Computed values

delta-SnAu [P6₃/mmc, no. 194], +3% uniaxial strain parallel to [11̄00]; hybrid DFT (HSE06) (remark: doubtful: the k-mesh, or the interpolation on it, may be too coarse; without LO-TO splitting); maximum zone-center phonon frequency (no LO-TO splitting): 155 cm⁻¹
Pd2Ag2Zn [I4/mmm]; PET-OMat-S (machine-learned potential); VRH shear modulus G: 40.62 GPa; Young's modulus (Voigt–Reuss–Hill average): 109.0 GPa; elastic constant C11: 159.8 GPa; elastic constant C12: 80.87 GPa; elastic constant C13: 103.9 GPa; elastic constant C33: 137.6 GPa
hexagonal TlLaSSe [P6̄m2, no. 187]; DFT (r2SCAN); lowest zone-centre optic mode frequency (negative when imaginary): 31.72 cm⁻¹; average high-frequency dielectric constant: 6.595; static refractive index n(0) averaged over directions: 2.568; extraordinary minus ordinary refractive index: 0.045
tetragonal Sn₃GeO₈ [P4̄m2, no. 115], at a pressure of 2.5 GPa; DFT (PBEsol); V/N: 12.8 Å^3/atom
cubic NiCo₃Si₈ [Pm3̄m, no. 221], +4.5% biaxial strain in (110), no Poisson relaxation; DFT (PBEsol); density of electronic states g(E) within roughly 0.4 eV on either side of the Fermi level: 0.344 states/eV per atom; strain energy per atom: 62.13 meV per atom; average in-plane stress (tensile positive): 15.37 GPa
L21 Zn₂AgAu, in the ScAgZn₂ lattice; DFT (PBEsol); density of electronic states g(E) within roughly 0.2 eV on either side of the Fermi level: 0.244 states/eV per atom; mean magnitude of the group velocity on the Fermi surface: 14.06 10⁵ m/s; Drude ħω_p (rms average over x, y and z): 8.957 eV; ρ_0λ averaged over transport directions: 8.683 10⁻¹⁶ Ω m²
monoclinic WP₂, applied [100]–[010] shear of +1.8%; DFT (PBEsol); λ: 0.331; mean free path of electrons at 300 K: 6.247 nm
rhombohedral ZnMgSeTe [R3m, no. 160], under biaxial strain of +0.8% in the (0001) plane; DFT (r2SCAN); theoretical E_gap: 2.16 eV
trigonal ZrNaCsF₆ [P312, no. 149]; BEEF-vdW; formation enthalpy: -3.53 eV per atom
orthorhombic ZnNiY₂Si₂ [Pmm2, no. 25], at a pressure of 5 GPa; DFT (PBEsol) (remark: doubtful: it relaxed to a cell whose proportions differ from the given one's by over 8%); lowest zone-centre optic mode frequency (negative when imaginary): 122.5 cm⁻¹
orthorhombic Na₂RbF₃ [Immm, no. 71]; hybrid DFT (HSE06); theoretical E_g^dir: 7.733 eV
BaCdPt2Al [I-4m2]; DFT (r2SCAN); density of electronic states g(E) within roughly 0.2 eV on either side of the Fermi level: 0.444 states/eV per atom
orthorhombic ZnHg₃SeTe₃ [Pmm2, no. 25], under biaxial strain of +0.8% in the (001) plane; rev-vdW-DF2; V/N: 33.6 Å^3/atom
triclinic AlGaCu₂SeS₃ [P1, no. 1]; DFT (PBEsol); v_L (polycrystal): 5.484 km/s; shear sound speed (polycrystalline): 2.836 km/s; Debye characteristic temperature from elastic data: 354.8 K
hexagonal VHf₃N₄ [P6̄m2, no. 187], in the Hf₃NbN₄ lattice; DFT (r2SCAN); phonon-induced electrical resistivity parallel to the basal plane at 300 K: 185.2 μΩ cm; ρ_ph(300 K) along c: 80.99 μΩ cm; λ: 1.091; mean free path of electrons at 300 K: 1.572 nm
LaCu2Si3 [P6/mmm]; HSEsol; theoretical E_gap: 0.00 eV
trigonal Ga₄AsSb₃ [P3m1, no. 156], in the In₄AsSb₃ lattice; hybrid DFT (HSE06); theoretical E_gap: 0.00 eV; vs observed: unstrained GaAs0.25Sb0.75 (alloy, F-43m): band gap = 0.68 eV (polycrystal, 300 K, optical)
triclinic TiHfS₂Se₂ [P1, no. 1]; r2SCAN+D3(BJ); maximum zone-centre vibrational frequency of the computational cell: 333.2 cm⁻¹
Au2SbAsS4 [P1]; DFT (r2SCAN); m_e*: 0.42 m0
AgYZn4 [P6/mmm]; DFT (PBEsol); lowest zone-centre optic mode frequency (negative when imaginary): 72.78 cm⁻¹; phonon-induced electrical resistivity parallel to the basal plane at 300 K: 18.89 μΩ cm; ρ_ph(300 K) along c: 26.65 μΩ cm; λ: 0.526; mean free path of electrons at 300 K: 6.273 nm
tetragonal Al₄Cu₃Ni [P4/mmm, no. 123]; DFT (PBEsol); density of electronic states g(E) within roughly 0.2 eV on either side of the Fermi level: 0.230 states/eV per atom
trigonal InNbHfC [P3̄m1, no. 164]; hybrid DFT (HSE06); density of electronic states g(E) within roughly 0.2 eV on either side of the Fermi level: 0.194 states/eV per atom
tetragonal AlBN₂ [P4̄m2, no. 115], -4.5% strain along the [100] axis, no transverse cell relaxation; mBJ; theoretical E_g^dir: 4.302 eV
orthorhombic PdLi₂O₂ [Immm, no. 71]; DFT (LDA); theoretical E_g^dir: 1.651 eV
rhombohedral PtRu₃Y₂ [R3̄m, no. 166]; SevenNet-0 (machine-learned potential); V/N: 18.2 Å^3/atom
cubic Zn₂LiRu [Fm3̄m, no. 225]; PET-MAD-S 1.6 (machine-learned potential); V/N: 13.3 Å^3/atom
rhombohedral AgNi₂Fe [R3̄m, no. 166]; EAM (force field) (remark: without LO-TO splitting); maximum zone-center phonon frequency (no LO-TO splitting): 276 cm⁻¹
high-temperature Ru₂Ge₃, at a pressure of 3 GPa; PET-MAD-S 1.6 (machine-learned potential); V/N: 15.0 Å^3/atom; vs observed: Ru2Ge3 (P-4c2) at ambient pressure: volume = 14.76 Å³/atom (diffraction)
trigonal Al₃GaAs₃Sb [P3m1, no. 156]; DFT (PBEsol); V/N: 24.3 Å^3/atom
Cs4TeSe [P4/mmm]; DFT (PBEsol); static relative permittivity: 6.5
Ba3Sr3S2Se4 [C2]; r2SCAN+D3(BJ)+SOC; formation enthalpy: -2.43 eV per atom
triclinic AlGaIn₂SbAs₃ [P1, no. 1]; DFT (PBEsol); v_L (polycrystal): 4.356 km/s; shear sound speed (polycrystalline): 2.422 km/s; Debye characteristic temperature from elastic data: 268.5 K